Ca2Ir2O7 (Fd-3m), pH: 0 by a Pourbaix diagram (r2SCAN, with tabulated energies of ions and oxides) => Gibbs free energy relative to the stable Pourbaix phases at 1.23 V and pH 0 0.32 eV/atom, dissolved plus gaseous atom fraction on an O- and H-free basis (pH = 0, E = 1.23 V) 50 %, volume ratio of oxygen-containing solid products to the parent phase at pH 0 and 1.23 V 0.5